Calculated properties

## rock salt MgO, (110) facet, film thickness 12.0 Å
MS2 results
remark: doubtful: it includes the strain energy of another functional's geometry
surface energy: 2.40 J/m2
measured: MgO (Fm-3m): surface energy = 1.2 J/m² (298 K)

## CdAlInTe4 in I-4, neutral Al-on-In antisite, 35-atom cell
r2SCAN results
calculated widest gap near the Fermi level: 1.887 eV
calculated gap between filled and empty levels: 1.887 eV

## Bi$_3$SbO$_2$S$_4$, ultrathin sheet
HSE06+D3(BJ) results
remark: doubtful
electron affinity: 3.27 eV

## B27 TiSi, Ga$_{Si}$, site fraction 1/16
PBE results
remark: doubtful: it includes the strain energy of another functional's geometry
substitution energy: 0.67 eV

## W2Mo2S7Se in Pm, neutral Se-on-S antisite (site 6 of 7), 24-atom cell, from the pure elements
PBE+D3(BJ) results
formation energy: 0.56 eV

## BaPbTiSnO6 in F-43m
PBE results
remark: doubtful: the cell and its end members may not have kept one structure
energy of mixing from Ba2TiSnO6 and Pb2TiSnO6 in the Fm-3m structure: -0.208 meV/atom

## Li$_2$AgGe in R-3m
PBE results
lattice constant a: 4.480 Å
lattice constant c: 43.09 Å
density: 5.171 g/cm³
mean distance to the nearest neighbour: 2.645 Å
shortest distance between two atoms: 2.568 Å
measured: a = 4.442, c = 42.71 Å (150 K, diffraction)

## Hf$_3$SSe$_5$ in Cm, ultrathin sheet, 1-layer
PBE results
ionization potential: 5.85 eV